Computed values

## Ag3Sn5P6 (I-43m)
r2SCAN meta-GGA results
V/N: 23.3 Å3/atom

## Li2CuVSe2S2 (P2)
HSE06 hybrid DFT results
calculated E_g (direct): 2.43 eV

## Ca2Th2C3 (I213)
r2SCAN meta-GGA results
magnetic moment per atom: 0.00 μB/atom

## Si3O6S (Cmm2)
G₀W₀@r2SCAN results
calculated direct–fundamental quasiparticle gap difference (G₀W₀, electron–hole interaction neglected): 0.05 eV

## Ti2SnO6 (C2/m)
B3LYP results
calculated VBM–CBM gap: 4.16 eV

## magnesiochromite (magnesium chromite)
r2SCAN meta-GGA results
magnetic moment per atom: 0.00 μB/atom

## Sc2B2N (R-3m)
r2SCAN meta-GGA results
incompressibility: 199 GPa

## Pr2HfAs2F4 (P-3m1)
HSE06 hybrid DFT results
remark: 4f levels left out
calculated E_g (direct): 1.34 eV

## BaSnGe (P3m1)
r2SCAN meta-GGA results
calculated VBM–CBM gap: 0.09 eV

## strontium metatantalate (SrTa2O6) (P4/mmm)
G₀W₀@r2SCAN results
n-type Fermi surface complexity factor N_v*K* from G0W0: 2.1
m_e* (G0W0, lightest direction): 0.30 m₀
m_e* (G0W0, heaviest direction): 6.23 m₀
assured electron Fermi-surface complexity factor N_v*K* at the G₀W₀ level: 2.1
assured conduction-band density of states effective mass in the G0W0 approximation: 0.72 m₀

## TiNb2Mo (F-43m)
r2SCAN meta-GGA results
shear modulus: 27 GPa
E: 77 GPa

## hafnium titanate (HfTiO4) (Pnc2)
r2SCAN meta-GGA results
E_f: -3.54 eV/atom
expt.: HfTiO4 (orthorhombic alpha-PbO2 type, disordered, Pbcn): formation enthalpy = -2034 kJ/mol (powder, 298 K, oxide-melt solution calorimetry with tabulated oxide enthalpies)

## KGa5Te8 (P2), (001) surface plane
r2SCAN meta-GGA results
remark: may be polar
E_surf: 0.27 J/m^2

## Hf4Ta8BiSb2As (Pmm2), no spin
r2SCAN meta-GGA results
E_f: -0.30 eV/atom

## Ti2InO (P63/mmc), spin-orbit: if heavy
r2SCAN meta-GGA results
logarithmic moment ω_log of the Eliashberg spectral function at the r2SCAN level, after any spin-orbit correction: 16.7 meV
London magnetic penetration depth of the defect-free crystal (r2SCAN plus any SOC correction): 100 nm
r2SCAN superconducting coherence length in the clean limit, including any spin-orbit correction: 10 nm
relative spread of the superconducting gap over the Fermi surface (r2SCAN, with any SOC correction): 34 %
λ_ep⟨(ħω)²⟩ in r²SCAN, including any correction for spin–orbit coupling: 678 meV²

## Co2AlB2 (Cmmm)
r2SCAN meta-GGA results
magnetic moment per atom: 0.00 μB/atom

## copper(I) oxide (Cu2O) (P6422)
r2SCAN meta-GGA results
shear modulus: 22 GPa
E: 61 GPa
expt.: Cu2O (Cu2O type, Pn-3m): shear modulus = 10.35 GPa (Hill average from single-crystal elastic constants, ultrasonic pulse); Cu2O (cuprite, Pn-3m): Young's modulus = 30.12 GPa

## BiMnPtO5 (Pbam), temperature: 300
r2SCAN meta-GGA results
four-phonon scattering fraction for heat-carrying modes at 300 K from the Boltzmann transport equation with r2SCAN: 12.0 %
Λ_50 at 300 K (phonon BTE, r2SCAN): 25.0 nm

## Hf3Ge (P42/n)
r2SCAN meta-GGA results
ρ_calc: 12.47 g/cc
energy relative to competing phases: 19 meV atom⁻¹
atomisation energy per atom: 6.26 eV/atom
N(E_F): 0.76 per eV per atom

## Y7O6F9 (Aem2)
r2SCAN meta-GGA results
V/N: 13.3 Å3/atom

## Hg2Ni3TeO8 (P2/c)
r2SCAN+U results
incompressibility: 82 GPa

## PtSiS (P213), start: r²SCAN
GW (G₀W₀@r2SCAN) results
calculated VBM–CBM gap: 2.00 eV

## AgScTe2 (P63mc)
HSE06 hybrid DFT results
E_f: -0.98 eV/atom

## lithium telluride (Li2Te) (P63/mmc)
r2SCAN+rVV10 results
ρ_calc: 3.43 g/cc
energy relative to competing phases: 111 meV atom⁻¹
atomisation energy per atom: 2.98 eV/atom
expt.: Li2Te (Fm-3m): cohesive energy = 2.97 eV per atom (heats of formation); Li2Te (fluorite, Fm-3m): density = 3.39 g/cm³ (X-ray)

## molybdenum(VI) oxide (MoO3) (Ama2)
r2SCAN meta-GGA results
V/N: 15.8 Å3/atom
expt.: MoO3 (Pnma): volume = 12.69 Å³/atom (diffraction)

## Dy3NiAl3Ge2 (P-62m)
r2SCAN meta-GGA results
ρ_calc: 7.46 g/cc
energy relative to competing phases: -25 meV atom⁻¹
N(E_F): 0.45 per eV per atom

## Ag4Pd4Au2Po4Te7 (R-3m)
r2SCAN, intrinsic part, bands filled at 300 K results
σ_SH (r2SCAN, spin ∥ spin current): 231 ħ/e S/cm
spin Hall conductivity (r2SCAN): 499 ħ/e S/cm

## yttrium(III) selenide (Y2Se3) (R-3c)
r2SCAN+rVV10 results
shear modulus: 23 GPa
E: 63 GPa

## silicon carbide (SiC) (P42/mnm)
DD-r2SCANH results
calculated VBM–CBM gap: 3.34 eV
expt.: SiC (3C): band gap = 2.3 eV (indirect; same value listed for 0 K and room temperature)

## Pt2TiO6 (Pnnm)
r2SCAN+U results
relative weight of four-phonon processes in the scattering of heat-conducting phonons at 300 K (r2SCAN+U Boltzmann transport): 5.4 %

## Cr9C7N2 (P-6m2)
r2SCAN meta-GGA results
incompressibility: 369 GPa

## AgCuAl2Se4 (I-42m)
r2SCAN's bands fitted to HSE06's (with spin-orbit coupling) results
HSE06+SOC band gap of the bands used: 1.70 eV